DFT results

10H-SiC [P3m1, no. 156], +1.2% equibiaxial strain in (0001) | GFN1-xTB (tight binding) | volume 11.5 Å³ per atom [measured: unstrained SiC (P3m1): volume = 10.34 Å³/atom (diffraction)]
TaMo2N3 [P-3m1], -0.75% biaxial strain in the (10-10) plane | GGA-PBEsol | density of states within about 0.4 eV of the Fermi energy 0.410 states/eV per atom | strain energy E_s 2.501 meV per atom | mean in-plane stress σ_∥ (positive = tensile) -5.384 GPa
trigonal Nb3Co2NiSi3 [P3m1, no. 156] | PET-OMat-S (machine-learned potential) | incompressibility 164 GPa
Re4S5Se3 [Pm], -1.5% biaxial strain in the (001) plane | PBE+D3(BJ) | computed E_g 0.00 eV
rhombohedral AlCdInO4 [R3m, no. 160] | MACE-MPA-0+D3(BJ) (machine-learned potential) (remark: without LO-TO splitting) | top zone-centre optical mode 653 cm⁻¹
Nb3VCN3 [Pmm2], +2% uniaxial strain along [010] | GGA-PBE | computed E_g 0.00 eV
Nb2Ru3Co3 [P-4m2], -0.5% uniaxial strain along [100] | RPBE | density of states within about 0.2 eV of the Fermi energy 1.092 states/eV per atom
Zr2Sn3S5Se5 [P3m1] | rev-vdW-DF2 | formation energy from the elements -0.89 eV per atom
hexagonal ordered Rb0.5K1.5Se [P6/mmm, no. 191] | GGA-PBEsol | formation energy from the elements -0.82 eV per atom
hexagonal IrCo [P63/mmc, no. 194], +1.2% equibiaxial strain in (0001) | GGA-PBE (remark: not the ground state) | volume 13.2 Å³ per atom
hexagonal BN [P-6m2, no. 187] | GFN1-xTB (tight binding) | Hill shear modulus 78.58 GPa | Young's modulus (Voigt–Reuss–Hill average) 195.0 GPa | second-order elastic constant C11 836.6 GPa | second-order elastic constant C12 238.6 GPa | second-order elastic constant C13 1.02 GPa | second-order elastic constant C33 10.45 GPa [measured: BN (phase not stated): Young's modulus = 85.91 GPa (ceramic, 296 K, hot-pressed, parallel orientation); BN (zincblende, F-43m): shear modulus = 410 GPa (ceramic, resonance ultrasound spectroscopy with micromechanics correction)]
trigonal Te | PET-OMat-S (machine-learned potential) | incompressibility 24 GPa [measured: bulk modulus = 23 GPa (298 K, isothermal)]
rutile GeO2, +2.25% equibiaxial strain in (110) | HSE06@PBE | computed E_g 2.36 eV [measured: unstrained GeO2 (rutile, P42/mnm): band gap = 4.68 eV]
FeB-type TiB, -1% equibiaxial strain in (001) | GGA-PBEsol | density of states within about 0.2 eV of the Fermi energy 0.494 states/eV per atom | strain energy E_s 4.408 meV per atom | mean in-plane stress σ_∥ (positive = tensile) -5.748 GPa
InN, -2.25% equibiaxial strain in (10-10) | PET-MAD-S 1.6+D3(BJ) (machine-learned potential) | strain energy E_s 10.37 meV per atom | mean in-plane stress σ_∥ (positive = tensile) -4.907 GPa
orthorhombic ordered Hf0.5Ti0.5GeO4 [Immm, no. 71] | GGA-PBE | lowest zone-center optical phonon frequency (negative if imaginary) 79.99 cm⁻¹
orthorhombic SrBiO2I [Cmcm, no. 63], uniaxially strained by -1.5% along [100], zero transverse strain | HSE06@PBE | computed E_g 3.79 eV
Hf3ZrV2 [Fd-3m] | GGA-PBE | volume 19.3 Å³ per atom
hexagonal AlBN2 [P-6m2, no. 187] | PBE+D4 (remark: without LO-TO splitting) | top zone-centre optical mode 1207 cm⁻¹
GeGa2Te4, nanosheet | GGA-PBE (remark: doubtful) | workfunction 5.03 eV
monoclinic ordered W0.5Mo0.5Si2 [P2, no. 3], -1.6% equibiaxial strain in (010) | GGA-PBEsol | lattice parameter a 6.482 Å | lattice parameter b 4.616 Å | unit cell dimension c 7.800 Å | ρ_calc 8.370 g cm⁻³ | mean distance to the closest neighbouring atom 2.520 Å | minimum first-shell distance around Si 2.511 Å
hexagonal PbHgSe2 [P-6m2, no. 187], at 1 GPa | PBE+D3(BJ) | volume 32.6 Å³ per atom
Zr3CN [R-3] | WC | computed E_g 0.00 eV
tetragonal NaYGe2O6 [P4/mmm, no. 123], at 4 GPa | revPBE | average electron effective mass 0.23 m₀
L12 MnZn3, ferromagnetic (110) sheets with alternating magnetization | GGA-PBE | ρ_calc 7.494 g cm⁻³ | mean distance to the closest neighbouring atom 2.693 Å
hexagonal LaHg2 [P6/mmm, no. 191], under biaxial strain of -3% in the (0001) plane, other dimensions fixed | revPBE | density of states within about 0.2 eV of the Fermi energy 0.776 states/eV per atom | ⟨v_F⟩ 4.851 10⁵ m/s
trigonal Mo2TiN3 [P-3m1, no. 164], at 1.5 GPa | GGA-PBEsol | density of states within about 0.2 eV of the Fermi energy 0.491 states/eV per atom
cubic PbTiO3, relaxed from Pm-3m | GGA-PBE (remark: without LO-TO splitting) | top zone-centre optical mode 462 cm⁻¹ [measured: PbTiO3 (tetragonal, P4mm): highest zone-centre phonon = 794 cm⁻¹ (single crystal, A1(LO3) mode, Raman)]
antifluorite Mg2Sn [Fm-3m] | CHGNet 0.3.0 (machine-learned potential) | Hill shear modulus 4.13 GPa | Young's modulus (Voigt–Reuss–Hill average) 11.97 GPa | second-order elastic constant C11 44.17 GPa | second-order elastic constant C12 35.57 GPa | second-order elastic constant C44 4.02 GPa | Poisson's ratio from the Hill-averaged bulk and shear moduli 0.448 [measured: shear modulus = 34.2 GPa (Voigt average from measured stiffnesses), C11 = 82.4 GPa (sound velocities), C12 = 20.8 GPa (sound velocities), C44 = 36.6 GPa (sound velocities)]
Cu3Au-type PdCu3 | r²SCAN+rVV10 (remark: doubtful) | ⟨v_F⟩ 6.731 10⁵ m/s
hexagonal ZnGeN2 [P-6m2, no. 187], at 0.5 GPa | PBE+D3(BJ) | lattice parameter a 3.297 Å | ρ_calc 5.486 g cm⁻³ | mean distance to the closest neighbouring atom 1.903 Å | minimum first-shell distance around Ge 1.903 Å | first-shell Ge bond distance (max.) 1.903 Å | relative volume variation -0.921 %
monoclinic HfNiSi4 [P2/c, no. 13], at 6 GPa | GGA-PBEsol | density of states within about 0.4 eV of the Fermi energy 0.329 states/eV per atom